We ran WC on CuAu-ordered GaAlN2 (P-4m2, tetragonal) and found that its volume is 11.2 Å³ per atom.
When NdRh2Si2 (I4/mmm, tetragonal) is calculated with PBEsol, the volume is 16.6 Å³ per atom. When it is measured, the volume is 16.59 Å³/atom (diffraction).
We ran MACE-MPA-0+D3(BJ) (machine-learned potential) on CdHgSSe (R3m, rhombohedral) and found that its volume is 27.5 Å³ per atom.
We ran r2SCAN on BST50 (BaSrTi2O6) (Fm-3m, cubic) and found that its volume is 12.4 Å³ per atom.
When LiGaCl4 (C2/m) is calculated with PET-OMAD-S+D3(BJ) (machine-learned potential), the volume is 19.8 Å³ per atom.
When YAlTaNbO8 (P2, monoclinic) is calculated with PBE, the volume is 11.8 Å³ per atom.
We ran PBEsol on InAl3O6 (R3) and found that its volume is 9.5 Å³ per atom.
When TaS2 (R-3m) is calculated with optB88-vdW, the volume is 19.6 Å³ per atom. In experiments on TaS2 (Fmm2), the volume is 35.06 Å³/atom (diffraction).
When germanium antimonide (GeSb) (P6_3/mmc, hexagonal) is calculated with PET-OMAD-S (machine-learned potential), the volume is 23.8 Å³ per atom.
We ran MACE-MPA-0 (machine-learned potential) on K2Al2ZrO6 (R-3m, rhombohedral) and found that its volume is 16.4 Å³ per atom.
When HfZrSnGeO8 (Pm) is calculated with SevenNet-l3i5 (machine-learned potential), the volume is 12.1 Å³ per atom.
We ran r2SCAN on CaMgF4 (P4/mmm, tetragonal) and found that its volume is 11.7 Å³ per atom.
When NiAs-type chromium antimonide (P6_3/mmc, hexagonal) is calculated with PBE, the volume is 20.6 Å³ per atom. Measurements on CrSb (P63/mmc) find a volume of 19.88 Å³/atom (diffraction).
When W2Cr2P3N (P3m1, trigonal) is calculated with PBE, the volume is 12.7 Å³ per atom.
When Ta3Cr2NbC6 (Pmm2, orthorhombic) is calculated with PET-OMat-S (machine-learned potential), the volume is 10.7 Å³ per atom.
When HfTiSi2O8 (P1, triclinic) is calculated with PET-OMat-S (machine-learned potential), the volume is 19.7 Å³ per atom.